Computed values

CuVF₈ (space group P1̄) / r2SCAN+U / V/N: 13.0 Å³/atom
La2PdH4O2 (space group Cmce) / r²SCAN / V/N: 12.5 Å³/atom
MgCdSiS4 (space group I-4) / r²SCAN / V/N: 22.7 Å³/atom
Cr₃NbO₈ (space group P2₁/c) / r2SCAN+U / V/N: 10.2 Å³/atom
CsCuAu2S2 (space group Cmcm) / r2SCAN+rVV10 / V/N: 26.4 Å³/atom
KZnSb (space group P63/mmc) / r²SCAN / V/N: 31.2 Å³/atom [experiment: volume = 31.24 Å³/atom (diffraction)]
YGa2 (space group I41/amd) / r²SCAN / V/N: 20.9 Å³/atom [experiment: YGa2 (P6/mmm): volume = 21.10 Å³/atom (diffraction)]
barium iron tantalate (space group P4/mmm) / r2SCAN+U / V/N: 13.9 Å³/atom
LaNpIr₃In (space group P3̄m1) / r²SCAN / V/N: 19.9 Å³/atom
Tl₃SbS₃ (space group R3m) / r2SCAN+rVV10 / V/N: 27.9 Å³/atom
K2NiF4-type calcium orthogermanate (space group I4/mmm) / r2SCAN+rVV10 / V/N: 11.5 Å³/atom [experiment: Ca2GeO4 (Pnma): volume = 14.46 Å³/atom (295 K, diffraction)]
K₂Al₂As₂O₇ (space group Cm) / r2SCAN+rVV10 / V/N: 16.4 Å³/atom
zirconium carbosulfide (space group R3̄m) / r²SCAN / V/N: 15.5 Å³/atom [experiment: Zr2CS (P63/mmc): volume = 15.12 Å³/atom (diffraction)]
silver(II) fluoride (space group Immm) / r2SCAN+rVV10 / V/N: 13.6 Å³/atom [experiment: AgF2 (Pbca): volume = 13.59 Å³/atom (diffraction)]
KLa₂Cl₅ (space group I4/mcm) / r²SCAN / V/N: 27.5 Å³/atom
zinc chromate (space group Cmcm) / GGA-PBE / V/N: 12.6 Å³/atom
Cd3ZnTe2Se2 (space group C2) / r²SCAN / V/N: 30.1 Å³/atom
lead tungstate (space group P3₁21) / GGA-PBE / V/N: 22.4 Å³/atom [experiment: PbWO4 (I41/a): volume = 14.91 Å³/atom (1 K, diffraction)]
K2Cr3Mo3Se6 (space group P-6) / r²SCAN / V/N: 22.3 Å³/atom
BiUTaO6 (space group P-1) / GGA-PBEsol / V/N: 13.2 Å³/atom
NaCu(CN)₂ (space group C2/m) / r²SCAN / V/N: 16.2 Å³/atom
Cs₂LiVS₄ (space group Fddd) / GGA-PBE / V/N: 32.3 Å³/atom [experiment: volume = 29.98 Å³/atom (diffraction)]
MgPH₂Br (space group I2₁2₁2₁) / r²SCAN / V/N: 23.5 Å³/atom
YC₁₂I (space group P3) / r2SCAN+rVV10 / V/N: 12.3 Å³/atom
K₃Pb₁₃ (space group Fm3̄) / r²SCAN / V/N: 38.7 Å³/atom
KFe(CN)₂ (space group C2/m) / r²SCAN / V/N: 16.1 Å³/atom
VPt₃ (space group P6₃/mmc) / GGA-PBE / V/N: 15.0 Å³/atom [experiment: VPt3 (Pm-3m): volume = 14.59 Å³/atom (diffraction)]
thortveitite-type calcium pyroarsenate / r2SCAN+rVV10 / V/N: 14.2 Å³/atom
L12 YPt₃ / GGA-PBE / V/N: 17.5 Å³/atom [experiment: volume = 16.93 Å³/atom (diffraction)]
Ba2NiCoO6 (space group C2/m) / r2SCAN+U / V/N: 13.3 Å³/atom
KNaPdF₄ (space group Pmmm) / r2SCAN+rVV10 / V/N: 15.4 Å³/atom
Eu₂OIF (space group Cmme) / r2SCAN+rVV10 / V/N: 22.6 Å³/atom